First-principles data

According to DFT (LDA), alpha-cristobalite germanium dioxide has a cell volume per atom of 13.7 Å^3/atom. In experiments on GeO2 (P42/mnm), the volume is 9.22 Å³/atom (diffraction). According to PET-OMat-S (machine-learned potential), GeSnO₃ (Amm2) (external pressure of 7.5 GPa) has a cell volume per atom of 13.1 Å^3/atom. At the PET-OMat-S+D3(BJ) (machine-learned potential) level, SnSSe (P3m1) (P3m1 site ordering, fraction of unlike pairs = 40%) shows a cell volume per atom of 24.2 Å^3/atom. According to DFT (r2SCAN), InGa₅SbAs₅ (P3m1) has a cell volume per atom of 24.7 Å^3/atom. According to rigid-ion Morse (force field), Ba3Ti2ZrO9 (Cmmm) has a cell volume per atom of 13.5 Å^3/atom. According to DFT (LDA), Ti3TaCo12 (R-3m) has a cell volume per atom of 10.8 Å^3/atom. At the SevenNet-l3i5 (machine-learned potential) level, intermetallic TiNbCo₆ (P4/mmm) shows a cell volume per atom of 11.9 Å^3/atom. At the SevenNet-0 (machine-learned potential) level, magnesium cadmium aluminum oxide (MgCdAl₄O₈) (F4̄3m) (-3% (001) biaxial strain) shows a cell volume per atom of 10.1 Å^3/atom. At the PBE+D3(BJ) level, titanium tin sulfide (TiSnS₄) (P3̄m1) (+0.8% (0001) biaxial strain) shows a cell volume per atom of 20.6 Å^3/atom. At the DFT-PBE level, tungsten molybdenum silicide (W₃MoSi₈) (C2/m) (external pressure of 2.5 GPa) shows a cell volume per atom of 13.6 Å^3/atom. According to SevenNet-l3i5 (machine-learned potential), mu-Mo₆Co₇ has a cell volume per atom of 12.8 Å^3/atom. As measured, Mo6Co7 (R-3m) has a volume of 12.90 Å³/atom (diffraction). According to PET-OMat-S (machine-learned potential), magnesium zinc telluride (MgZnTe₂) (P3m1) (-1% (0001) biaxial strain) has a cell volume per atom of 31.6 Å^3/atom.